trigonal Zn₂Ga(BC₄N₄)₃(CN)₄ [P3m1, #156]; r²SCAN+rVV10; volume: 15.9 Å³/atom
tetragonal BaZnIn₃ [I4mm, #107]; DFT-r2SCAN; magnetic moment: 0.00 μB/atom
tetragonal KPd₄Sn₂ [I4/mcm, #140]; DFT-r2SCAN; volume: 20.4 Å³/atom
orthorhombic Cu₂ZnSiTe₂S₂ [Fmm2, #42], (010) surface; DFT-r2SCAN; surface energy: 0.46 J/m2
monoclinic ThHfNb₂C₄ [P2/m, #10]; DFT-r2SCAN; density: 10.03 g/cm³; energy above competing phases: 179 meV/atom; cohesive energy: 7.49 eV/atom; states at Fermi level: 0.37 per eV per atom
rhombohedral La₂PTe [R-3m, #166], (10-14) surface, slab: large; RPBE; adsorption energy of H by RPBE: 0.178 eV; adsorption energy of CO by RPBE: -0.40 eV; adsorption energy of H less that of CO by RPBE: 0.58 eV
tetragonal Sc₅Sb₄Se [I4/m, #87]; r²SCAN+rVV10; bulk modulus: 75 GPa
orthorhombic NaScSnO₄ [Pmc2₁, #26]; r²SCAN+rVV10; computed band gap: 3.51 eV
cubic BaPbO3 [Pm-3m], (211) surface; r²SCAN+rVV10; surface energy: 1.22 J/m2
orthorhombic Dy₂TeS₂ [Immm, #71]; DFT-r2SCAN; density: 5.70 g/cm³; energy above competing phases: -2 meV/atom
tetragonal YNb₂Ga₄ [I4/mmm, #139]; DFT-r2SCAN; magnetic moment: 0.00 μB/atom
rhombohedral Sr₆ScCr(BO₃)₆ [R-3, #148]; DFT-HSE06; formation energy: -2.94 eV/atom
cubic Sn₆SiO₈ [F-43m, #216]; r²SCAN+rVV10; volume: 18.1 Å³/atom [experimental value: Sn6SiO8 (P63mc): volume 18.77 Å³/atom (diffraction)]
Ir8B [Fm-3m], no spin; DFT-r2SCAN; formation energy: 0.10 eV/atom
LiZrSb [P4/nmm]; DFT-r2SCAN; bulk modulus: 39 GPa
tetragonal Fe₅CoGa₂ [P-4m2, #115], (100) surface, slab: large; DFT-r2SCAN; adsorption energy of N by r2SCAN: -1.07 eV; adsorption energy of O by r2SCAN: -1.08 eV; adsorption energy of N less that of O by r2SCAN: 0.012 eV
Sr2CoNbO6 [Fm-3m]; DFT-HSE06; computed least direct gap: 3.82 eV; density: 6.05 g/cm³; energy above competing phases: -4 meV/atom
rhombohedral Sc₂PTe [R-3m, #166], (10-17) surface; r²SCAN+rVV10; surface energy: 0.96 J/m2
Sr2InAl3 [Cm]; DFT-r2SCAN; volume: 26.2 Å³/atom
Gd8InAl7O24 [P-1], (20-3) surface; DFT-r2SCAN; surface energy: 1.50 J/m2
cementite-type Pd₃P; DFT-r2SCAN; density: 9.92 g/cm³; energy above competing phases: -52 meV/atom; cohesive energy: 4.43 eV/atom; states at Fermi level: 0.32 per eV per atom [experimental value: density 10.275 g/cm³ (x-ray)]
cubic HfTa₃C₄ [Pm-3m, #221], (100) surface; DFT (LDA); surface energy: 1.96 J/m2
orthorhombic Fe₅Ni₆Ge [Immm, #71], double counting: fixed, kelvin: 600; r²SCAN+DMFT at 600 K with a fixed double counting; magnetic ions' share of the states at the poorer edge of the gap by DMFT, taken as 0 if there is no gap or a wide band sets it: 0.00 %
triclinic SbTeS₂ [P1, #1], (011) surface, atoms: as cut; r²SCAN+rVV10; semilocal ionisation energy: 5.69 eV; semilocal electron affinity: 4.97 eV
rhombohedral Co₄Ir₃ [R-3m, #166]; DFT-r2SCAN; elongation of the equilibrium shape: 1; flatness of the equilibrium shape: 1.08; mean surface energy of the equilibrium shape: 2.222 J/m²; formation energy of a 5 nm particle: 0.287 eV per atom
tetragonal Cu₂InGaTe₄ [I-4, #82]; HSE06 with spin-orbit coupling where it matters, averaged at 300 K, over all directions; mean hole mass in HSE06: 0.43 mₑ
Zr4Zn2O [Fd-3m], (111) surface; DFT-r2SCAN (remark: on the Zr side of (111), with the saddle 0.76 eV below the gas); barrier to splitting gaseous H2O in r2SCAN: 0.00 eV
triclinic Ca₂Bi₂O₅ [P-1, #2]; DFT-HSE06; computed band gap: 3.88 eV
CrB-type strontium monosilicide [Cmcm, #63], (010) surface; RPBE; adsorption energy of N by RPBE: -0.41 eV
cubic TaMnCo₄ [F-43m, #216]; DFT-r2SCAN; magnetic moment: 1.55 μB/atom
SrCu9Sn4 [I4/mcm], (001) surface; DFT-r2SCAN; surface energy: 0.86 J/m2
hexagonal Sc₁₀Ge₃Te₃ [P-62m, #189], (10-12) surface; r²SCAN+rVV10; surface energy: 1.15 J/m2